Computed values

## CdIn2Se4 in I-42m
r2SCAN with spin-orbit coupling results
energy separation between the valence-band maximum and the split-off band in r2SCAN: 0.356 eV
VBM spin splitting (r2SCAN): 0.000 meV
α_R (VBM, r2SCAN): 0.04 eV Å
r²SCAN spin-splitting energy ΔE at the CBM: 0.000 meV
r2SCAN Rashba coefficient α_R at the CBM: 0.06 eV Å

## ReSi4V in F222
r2SCAN results
average volume per atom: 13 Å^3/atom

## Ag4SSe in Amm2
HSE06 results
theoretical minimum direct energy gap: 1.65 eV
calculated density: 6.40 g/cm^3
energy relative to competing phases: 7 meV atom⁻¹
expt.: Ag4SSe (aguilarite, P21/c): density = 7.586 g/cm³ (298 K)

## Si2B3P3 in R3m
r2SCAN results
average volume per atom: 14 Å^3/atom

## Li2O6TeZr in R3
r2SCAN results
theoretical minimum direct energy gap: 4.08 eV

## AlB2-type B2Ta in P6/mmm
PBEsol, Reuss's bound at 300 K results
PBEsol-calculated K_Reuss at 300 K: 306 GPa
expt.: bulk modulus = 336.3 GPa (AlB2-type hexagonal, powder, equation of state from high-pressure X-ray diffraction)

## AuH3Li4 in R-3m
vdW-DF3-opt2 results
heat of formation: -0.4 eV atom⁻¹

## h-AsRuZr
r2SCAN results
r2SCAN plasma frequency: 2.89 eV
electrical resistivity of a square nanowire 8 nm wide at 300 K (r2SCAN): 110.8 μΩ-cm
electrical resistivity due to phonon scattering at 77 K, calculated with Ziman's formula and the r2SCAN functional: 45.04 μΩ-cm
temperature coefficient of resistivity (TCR) due to electron-phonon scattering at 300 K, calculated with r2SCAN: 0.35 % per K
Drude relaxation time at 300 K (r2SCAN): 2.5 fs
maximum-to-minimum directional resistivity ratio: 5.38

## GaLi3 in P6_3/mmc
r2SCAN results
average volume per atom: 16 Å^3/atom

## GaN4SbZn2 in Pc
r2SCAN results
average sound velocity v_m: 4.01 km/s
maximum speed of sound in any direction: 7.07 km/s
lowest elastic wave velocity along any direction: 3.28 km/s
polycrystalline acoustic impedance: 41.4 MRayl
Cahill minimum thermal conductivity κ_min at 300 K: 1.18 W/(m K)

## α-NaS2Sb
vdW-DF-cx results
average volume per atom: 24 Å^3/atom
expt.: NaS2Sb (P-1): volume = 23.95 Å³/atom (diffraction)

## AlCl3Sc3 in Pm-3m
r2SCAN results
intrinsic resistivity at 300 K: 28 μΩ-cm

## ReTcTi in P-3m1
PBEsol results
average volume per atom: 14 Å^3/atom

## BaH3NaPd in P6_3/mmc
GW (G0W0@r2SCAN) results
theoretical band-gap energy: 2.7 eV

## Hg2Mo2O7 in P-1
r2SCAN with independent particles and HSE06's gap, at 589 nm results
birefringence at 589 nm (if below the direct band gap): 0.527
real part of the refractive index at 589 nm (provided the direct gap exceeds the photon energy): 2.53

## CuKS2TeTh in Cmcm
r2SCAN, of the electrons alone results
refraction index: 2.305